{"formula": "low quartz (silica)", "xc": "HSE06", "computed minimum direct energy gap [eV]": 8.15, "experiment": "SiO2 (P42/mnm): optical gap = 8.75 eV (single crystal, 290 K, optical absorption threshold)"}